DFT results

Task: estimate the SevenNet-l3i5 (machine-learned potential) result for 3R-copper indium oxide (ε_biax = +0.8% in the (11-20) plane).
Answer: frequency of the lowest Γ-point optical mode (negative values denote imaginary frequencies) 119.0 1/cm

Q: What does SevenNet-l3i5 (machine-learned potential) give for Mg2C2O3Se3 (C2)?
A: The frequency of the lowest Γ-point optical mode (negative values denote imaginary frequencies) is 43.63 1/cm.

Task: estimate the PET-OMat-S (machine-learned potential) result for ZrNbN2 (P-6m2) (+1.5% uniaxial strain along [11-20]).
Answer: frequency of the lowest Γ-point optical mode (negative values denote imaginary frequencies) 153.7 1/cm

Task: estimate the MACE-MPA-0 (machine-learned potential) result for Be5CdO6 (Cm).
Answer: frequency of the lowest Γ-point optical mode (negative values denote imaginary frequencies) 94.54 1/cm

Q: What does DFT (r2SCAN) give for MgSc2Al (Fm-3m)?
A: The frequency of the lowest Γ-point optical mode (negative values denote imaginary frequencies) is 217.6 1/cm.

Q: What does EAM (force field) give for TaW (Cmmm) (+1.5% uniaxial deformation along [100])?
A: The frequency of the lowest Γ-point optical mode (negative values denote imaginary frequencies) is 103.0 1/cm.

Task: estimate the PET-MAD-S 1.6+D3(BJ) (machine-learned potential) result for YPtBi (F-43m) (+1% uniaxial strain along [111]).
Answer: frequency of the lowest Γ-point optical mode (negative values denote imaginary frequencies) 111.0 1/cm

Q: What does MACE-MPA-0 (machine-learned potential) give for CaGa6 (Pm-3m)?
A: The frequency of the lowest Γ-point optical mode (negative values denote imaginary frequencies) is -39.08 1/cm.

Task: estimate the DFT-PBE result for HfRuPtSi2 (I-4m2).
Answer: frequency of the lowest Γ-point optical mode (negative values denote imaginary frequencies) 77.19 1/cm

Q: What does MACE-MPA-0 (machine-learned potential) give for Pb2TiSnO6 (Pmm2)?
A: The frequency of the lowest Γ-point optical mode (negative values denote imaginary frequencies) is -40.85 1/cm.

Q: What does SevenNet-0 (machine-learned potential) give for W3TaGeSi7 (Imm2)?
A: The frequency of the lowest Γ-point optical mode (negative values denote imaginary frequencies) is 74.83 1/cm.

Task: estimate the PET-OMAD-S (machine-learned potential) result for AlGa3SbP3 (R3m).
Answer: frequency of the lowest Γ-point optical mode (negative values denote imaginary frequencies) 76.37 1/cm

Task: estimate the DFT (r2SCAN) result for AlB2-type TiB2 (P6/mmm).
Answer: frequency of the lowest Γ-point optical mode (negative values denote imaginary frequencies) 518.6 1/cm

Task: estimate the Tersoff (force field) result for GeSi3 (Pmn2_1) (ε_biax = -1.5% in the (010) plane).
Answer: frequency of the lowest Γ-point optical mode (negative values denote imaginary frequencies) 134.5 1/cm

Task: estimate the PET-OMAD-S (machine-learned potential) result for ZnSiN2 (zinc silicon nitride) (P3m1) (+1% uniaxial deformation along [0001]).
Answer: frequency of the lowest Γ-point optical mode (negative values denote imaginary frequencies) 162.3 1/cm

Q: What does GFN1-xTB (tight binding) give for GeSi2 (P-3m1) (+2.4% uniaxial deformation along [1-100], cell otherwise fixed)?
A: The frequency of the lowest Γ-point optical mode (negative values denote imaginary frequencies) is 62.18 1/cm.

Task: estimate the MACE-MPA-0 (machine-learned potential) result for Mn2Ni4PbGa (R-3m).
Answer: frequency of the lowest Γ-point optical mode (negative values denote imaginary frequencies) 83.34 1/cm

Task: estimate the DFT-PBE result for BN (F-43m) (-0.8% biaxial strain in the (001) plane).
Answer: frequency of the lowest Γ-point optical mode (negative values denote imaginary frequencies) 1038 1/cm and average high-frequency dielectric constant 4.594
Measurements on unstrained BN (F-43m) find an electronic permittivity of 4.5.

Task: estimate the DFT (r2SCAN) result for MgZnO2 (Cmmm) (ε_biax = +1.6% in the (001) plane).
Answer: frequency of the lowest Γ-point optical mode (negative values denote imaginary frequencies) 77.46 1/cm

Q: What does DFT-PBEsol give for Al2CS (R3m) (+0.5% uniaxial deformation along [1-100])?
A: The frequency of the lowest Γ-point optical mode (negative values denote imaginary frequencies) is 142.7 1/cm.

Q: What does PBE+D3(BJ) give for Cd2PI (R3m) (ε_biax = -1% in the (0001) plane)?
A: The frequency of the lowest Γ-point optical mode (negative values denote imaginary frequencies) is 32.62 1/cm.

Q: What does PET-OMAD-S (machine-learned potential) give for GaAl6BN8 (P-42m)?
A: The frequency of the lowest Γ-point optical mode (negative values denote imaginary frequencies) is 188.7 1/cm.

Q: What does DFT-PBE give for wurtzite indium arsenide (P6_3mc)?
A: The frequency of the lowest Γ-point optical mode (negative values denote imaginary frequencies) is 38.19 1/cm.

Task: estimate the MACE-MPA-0 (machine-learned potential) result for Li4MoCrO8 (Amm2).
Answer: frequency of the lowest Γ-point optical mode (negative values denote imaginary frequencies) 64.30 1/cm

Q: What does GFN1-xTB (tight binding) give for SnSi7 (P-43m) (-1% biaxial strain in the (001) plane)?
A: The frequency of the lowest Γ-point optical mode (negative values denote imaginary frequencies) is 64.87 1/cm.

Q: What does MACE-MPA-0 (machine-learned potential) give for CdSnP2 (cadmium tin phosphide) (I-42d) (fixed ZnSnP2 cell)?
A: The frequency of the lowest Γ-point optical mode (negative values denote imaginary frequencies) is 23.41 1/cm.

Q: What does PET-OMAD-S (machine-learned potential) give for a 2D slab of GeSe (germanium selenide) (biaxial strain ε_∥ = +3%)?
A: The frequency of the lowest Γ-point optical mode (negative values denote imaginary frequencies) is 73.83 1/cm.

Q: What does DFT-PBE give for LiCdF3 (Pm-3m)?
A: The frequency of the lowest Γ-point optical mode (negative values denote imaginary frequencies) is -225.6 1/cm and the average high-frequency dielectric constant is 2.214.

Q: What does rev-vdW-DF2 give for SnGeS2 (P4mm)?
A: The frequency of the lowest Γ-point optical mode (negative values denote imaginary frequencies) is -66.48 1/cm.

Q: What does DFT-PBEsol give for Li2AgSn (F-43m)?
A: The frequency of the lowest Γ-point optical mode (negative values denote imaginary frequencies) is 127.4 1/cm.

Task: estimate the MACE-MPA-0 (machine-learned potential) result for Ni3Cu3Al2 (R-3m).
Answer: frequency of the lowest Γ-point optical mode (negative values denote imaginary frequencies) 96.73 1/cm

Task: estimate the EAM (force field) result for L10 NiFe (P4/mmm) (-1% biaxial strain in the (001) plane).
Answer: frequency of the lowest Γ-point optical mode (negative values denote imaginary frequencies) 195.7 1/cm